Task: estimate the DFT-r2SCAN result for Cd2Mg3S6Zn (P1).
Answer: static dielectric constant ε0 7.5

Measurements on ZnS (F-43m) find a static permittivity of 8.3 (β).
Task: estimate the r²SCAN+D4 result for zinc-blende ZnS (F-43m).
Answer: static dielectric constant ε0 8.4

Task: estimate the DFT-r2SCAN result for O8Pb2Ti3 (C2/m).
Answer: static dielectric constant ε0 60.8

Task: estimate the DFT-PBEsol result for CaO4Se (I-4).
Answer: static dielectric constant ε0 3.8

Task: estimate the DFT-PBEsol result for KBSiS4 (I-4).
Answer: static dielectric constant ε0 7.5

Q: What does DFT-PBEsol give for ordered Sc0.25Ga0.25Al0.5N (P3m1)?
A: The static dielectric constant ε0 is 10.6.

When BaBrI (Pnma) is measured, the static permittivity is 9.93 (orthorhombic, capacitance measurement).
Q: What does DFT-r2SCAN give for BaBrI (Pnma)?
A: The static dielectric constant ε0 is 9.4.

Q: What does DFT-r2SCAN give for F6PdSr (R-3)?
A: The static dielectric constant ε0 is 5.4.

Q: What does DFT-PBEsol give for I6KLaNa2 (R3) (biaxially strained by +1.5% in the (0001) plane)?
A: The static dielectric constant ε0 is 7.1.

Q: What does DFT-PBEsol give for GeO4Pt (I41md) (remark: doubtful)?
A: The static dielectric constant ε0 is 13.5.

Task: estimate the DFT-PBEsol result for InGaAlN3 (Cm) (remark: doubtful).
Answer: static dielectric constant ε0 10.9

Q: What does DFT-PBEsol give for ordered Cs1.5Rb0.5AuP (Pm) (biaxially strained by -3% in the (001) plane) (remark: doubtful)?
A: The static dielectric constant ε0 is 13.6.

Task: estimate the DFT-r2SCAN result for Rb2PdS2 (Immm).
Answer: static dielectric constant ε0 8.4

As measured, LuNbO4 (C2/c) has a static permittivity of 17.4 (ceramic, microwave frequency (GHz)).
Task: estimate the DFT-r2SCAN result for fergusonite LuNbO4 (C2/c).
Answer: static dielectric constant ε0 20.1

Task: estimate the DFT-r2SCAN result for scheelite-type AsLuO4 (with the lattice vectors of LuVO4).
Answer: static dielectric constant ε0 12.4

Q: What does DFT-PBEsol give for ordered Cd0.4Zn0.6S0.4Se0.6 (Imm2) (-2.25% strain along [010], no Poisson relaxation) (remark: doubtful)?
A: The static dielectric constant ε0 is 10.1.